Simulation summary

* rock salt cesium fluoride, (001) biaxial strain, ε = +2.25%: WC average volume per atom 27.6 Å³ per atom [experiment: unstrained CsF (Fm-3m): volume = 27.11 Å³/atom (diffraction)]
* YMoO4 (C2/c): OFR2 magnetization M 0.17 μ_B/atom
* Ga3Al2BP6 (P3m1): DFT (LDA) average volume per atom 18.7 Å³ per atom
* WV7 (I4/mmm, No. 139): DFT-HSE06 lowest zone-center optical phonon frequency (negative if imaginary) 122.5 cm⁻¹